Simulation summary

Task: estimate the DD-PBE0 result for gallium aluminum nitride (Ga3AlN4) (Amm2, #38) (-1.5% [001] uniaxial strain).
Answer: computed E_gap 3.68 eV
In experiments on Al0.25Ga0.75N (alloy), the optical gap is 4.2 eV (film, nanostructure, 10 K, approximate absorption edge, waveguide layer in GaN quantum dot heterostructure, photoluminescence excitation).

Q: What does optPBE-vdW give for BaHfSbP (Cm, #8)?
A: The computed E_gap is 0.00 eV.

Q: What does r2SCAN50 give for BSi2P (I-42d, #122) (+2.4% [100] uniaxial strain)?
A: The computed E_gap is 2.82 eV.

Task: estimate the PBEsol+D3(BJ) result for cadmium mercury selenide (Cd3Hg2Se5) (R3m, #160) (+1% equibiaxial strain in (10-10)).
Answer: computed E_gap 0.00 eV

Task: estimate the GW (G0W0@PBEsol) result for GaAl2As2Sb (I-4m2, #119) (+1.5% [100] uniaxial strain).
Answer: computed E_gap 1.56 eV

Task: estimate the TPSSh result for bismuth telluride (C2/m, #12).
Answer: computed E_gap 0.86 eV
Measurements on Bi2Te3 (rhombohedral, R-3m) find a band gap of 0.14 eV.

Task: estimate the HSE06 result for PrMn2Si2 (I4/mmm).
Answer: computed E_gap 0.00 eV

Task: estimate the vdW-DF-C09 result for PdO2F (C2221) (on the lattice of NiO2F).
Answer: computed E_gap 0.00 eV

Q: What does HSE12s+SOC give for tungsten molybdenum sulfide (WMoS4) (Amm2, #38)?
A: The computed E_gap is 1.38 eV.
Measurements on WMoS4 (alloy, P63/mmc) find a band gap of 1.4 eV (photoluminescence at ambient conditions).

Q: What does TASK give for lead silicide (Pb3Si5) (Cm, #8)?
A: The computed E_gap is 0.00 eV.

Task: estimate the rSCAN result for magnesium boron nitride (P4/mmm, #123) (-1% equibiaxial strain in (001)).
Answer: computed E_gap 0.84 eV

Task: estimate the HSE03 result for Ga2SeTe2 (R-3m, #166) (using the Sb2SeTe2 cell parameters).
Answer: computed E_gap 0.00 eV
Experiment gives unstrained Ga2SeTe2 (defect zincblende with ordered vacancy planes, F-43m) a band gap of 1.22 eV (optical transmission and reflectance).

Q: What does HSE06 give for gallium phosphate (I-4, #82)?
A: The computed E_gap is 6.86 eV.
Measurements on GaPO4 (P3121) find a band gap of 7.1 eV.

Task: estimate the DD-RSH-CAM result for NaCa2AsO (P4/mmm).
Answer: computed E_gap 1.87 eV

Q: What does HSE06 give for copper bismuth tungsten oxide (CuBiW2O8) (P1, #1) (+1% (001) biaxial strain, out-of-plane dimension fixed)?
A: The computed E_gap is 2.36 eV.
In the lab, unstrained CuBiW2O8 (P1) shows a band gap of 1.97 eV (powder, band-edge photoluminescence).

Q: What does M11 give for In2BP3 (I-4m2) (-0.5% biaxial strain in the (001) plane)?
A: The computed E_gap is 5.39 eV.

Task: estimate the HSE06 result for calcium gold phosphide (CaAu2P) (Cm, #8).
Answer: computed E_gap 0.00 eV

Q: What does BLYP give for Sc6AsPS4 (C2/m)?
A: The computed E_gap is 0.00 eV.

Task: estimate the rev-vdW-DF2 result for intermetallic LaY2In (P4/mmm, #123).
Answer: computed E_gap 0.00 eV

Task: estimate the HSE06 result for Ti4AuC2S (P-6m2, #187).
Answer: computed E_gap 0.00 eV

Task: estimate the PBEsol result for NiAlGe (F-43m) (at 8 GPa).
Answer: computed E_gap 0.00 eV

Task: estimate the vdW-DF-C09 result for tantalum iridium silicide (TaIrSi) (F-43m, #216) (-4.5% [111] uniaxial strain).
Answer: computed E_gap 0.59 eV

Q: What does HSE06 give for strontium carbonate (C2/m, #12) (using the BaCO3 cell parameters)?
A: The computed E_gap is 5.41 eV.

Q: What does HSE06+D3(BJ) give for TiTe3 (P21/m)?
A: The computed E_gap is 0.00 eV.